At the r2SCAN meta-GGA level, a (110) film of NiAl5 (about 8 Å thick, with Co for the outermost Al) shows a N(E) within ~0.2 eV of EF of 0.548 states/eV per atom, a spin polarisation near the Fermi level of -31.22 % and a max. atomic spin moment ms of 1.801 μ_B.
At the r2SCAN+SOC level, a neutral Sn vacancy in WMoSn (I4/mmm) (30-atom cell) shows a N(E) within ~0.4 eV of EF of 0.475 states/eV per atom.
According to r2SCAN meta-GGA, PtZn7 (Fm-3m) has a length of lattice vector a of 7.649 Å.
At the r2SCAN meta-GGA level, Ti substituting for Zr (4-fold site) in Zr3GeO8 (I-42m) (1 in 6) shows a length of lattice vector a of 4.975 Å, a unit cell dimension c of 10.51 Å, an average bond length at the dopant site (4 nearest neighbors) of 1.881 Å and a volume change per atom of -1.591 %.
At the r2SCAN meta-GGA level, substitutional Bi on the Si site in orthorhombic BeN₂Si (Pna2₁, no. 33) (1 in every 16 substituted) shows a length of lattice vector a of 5.023 Å, a unit-cell parameter b of 5.785 Å, a unit cell dimension c of 4.719 Å, an average bond length at the dopant site (4 nearest neighbors) of 2.131 Å and a volume change per atom of 2.823 %.
At the HSE06 hybrid DFT level, substitutional Cd on the W site (6-fold site) in Si₃W₅ (C2/c, no. 15) (1 in every 20 substituted) shows a substitution energy E_sub of 3.17 eV.
At the HSE12 level, SSb₃Y₄ (Cmmm, no. 65) shows a N(E) within ~0.4 eV of EF of 0.219 states/eV per atom.
At the PBEsol+SOC level, substitutional Au on the Cu site in AgCuF₆ (R-3, no. 148) (1 in every 4 substituted) shows a net spin magnetic moment per cell of 1.998 μ_B, a max. atomic spin moment ms of 0.643 μ_B and a largest orbital moment magnitude on any atom of 0.070 μ_B.
At the r2SCAN meta-GGA level, substitutional Si on the N site (6-fold site) in N₃YZn₃ (P6₃/mmc, no. 194) (dopant: Si, 16.7%) shows a length of lattice vector a of 3.447 Å, a unit cell dimension c of 18.32 Å, an average bond length at the dopant site (6 nearest neighbors) of 2.674 Å and a volume change per atom of 9.376 %.
At the N12 level, substitutional As on the Te site (site 7 of 8) in Cd₃Te₈Zn₅ (P1, no. 1) (1 in every 16 substituted) (remark: doubtful: it includes the strain energy of another functional's geometry) shows a substitution energy E_sub of 1.28 eV.
At the DD-RSH-CAM level, substitutional Sn on the Ta site in M'-type O₄TaY (1 in every 4 substituted) shows a calculated widest gap in the density of states around EF of 4.856 eV, a calculated electronic gap between occupied and empty levels of 0.921 eV, a net spin magnetic moment per cell of 1 μ_B and a max. atomic spin moment ms of 0.435 μ_B. When undoped O4TaY (P2/c) is measured, the band gap is 5.1 eV (powder, absorption edge and luminescence excitation).
According to HSE06 hybrid DFT, the (10-10) surface of Hf3Rh2PdAl3 (P-62m) (12.3 Å film) has a calculated bandgap of 0.00 eV.
At the r2SCAN+rVV10 level, neutral H at an interstitial site in BaF₆Pb (R-3m, no. 166) (supercell size: 24 atoms) shows a net spin magnetic moment per cell of 1 μ_B and a max. atomic spin moment ms of 0.200 μ_B.
At the HSE06 hybrid DFT level, CuIn (P4/mmm, no. 123) shows a volume of 17.5 Å^3/atom.
At the MACE-MPA-0 (machine-learned potential) level, Ti2Se3 (R-3c) shows a ΔEf of -1.12 eV atom⁻¹.
At the r2SCAN meta-GGA level, NiSi₂V₂ (C2/m, no. 12) shows a N(E) within ~0.4 eV of EF of 0.586 states/eV per atom.
At the r2SCAN meta-GGA level, the (110) surface of ScHfRhZn (P4mm) (6.9 Å film) shows an E_vac − EF of 3.98 eV.
According to r2SCAN meta-GGA, the (0 0 1) face of CaCo₄In₆ (I-42m, no. 121) (9.5 Å thick film) (remark: doubtful) has a spin polarisation near the Fermi level of 1.09 %.
According to r2SCAN meta-GGA, substitutional Be on the Cr site in C15 Cr₂Ti (1 in every 16 substituted) has a substitution energy E_sub of 0.44 eV.
According to DFT (PBEsol), the (1 0 1) face of Ga₃Hf₄V (I4/mcm, no. 140) (11.6 Å thick film) has a γ_surf of 2.08 J/m2.
At the DFT (PBEsol) level, Ba₂SeTe (Pmmn, no. 59) shows a bulk modulus of 36 GPa.
At the WC level, tetragonal rutile O₂V shows a net magnetization of 0.33 Bohr magnetons per atom.
According to r2SCAN+rVV10, a neutral native Hg interstitial in F₆HgRh (R-3, no. 148) (supercell size: 32 atoms) has a net spin magnetic moment per cell of 2 μ_B and a max. atomic spin moment ms of 0.376 μ_B.
According to DFT (PBEsol), neutral N at an interstitial site in AgCo₄Hf (F-43m, no. 216) (vs. pure elements, 24 atoms/cell) has an energy of formation of 0.38 eV.
According to BEEF-vdW, a neutral vacancy on the Si sublattice (next to 1 Nb, 4 Si and 3 Ti) in NbSi₄Ti (C2/m, no. 12) (supercell size: 36 atoms) has a N(E) within ~0.4 eV of EF of 0.355 states/eV per atom.
At the OFR2 level, LaPdGaAl (R3m) (remark: doubtful: it includes the strain energy of another functional's geometry) shows a ΔEf of -0.74 eV atom⁻¹.
At the DFT (PBEsol) level, Pt5PdCu4 (P4/mmm) shows a volume of 13.6 Å^3/atom.
At the BEEF-vdW level, Bi₂Sc₆Zn (P-62m, no. 189) shows a N(E) within ~0.2 eV of EF of 1.498 states/eV per atom.
At the rVV10 level, a sheet of MnFeS2 (P-4m2) (4 layers) (remark: doubtful: the average over energy may be far from the value at the Fermi level itself, and can even change the other way) shows a N(E) within ~0.2 eV of EF of 0.642 states/eV per atom.
According to r2SCAN meta-GGA, the (11-20) face of AsP₂Ta₃ (P-6m2, no. 187) (5.0 Å thick film) has an E_vac − EF of 4.45 eV.
According to HSEsol, VZnCd2Ga3 (C2/m) has a volume of 17.2 Å^3/atom.
According to DFT (PBEsol), AuIr₂LuMg₃Y₂ (Amm2, no. 38) has a ΔEf of -0.65 eV atom⁻¹.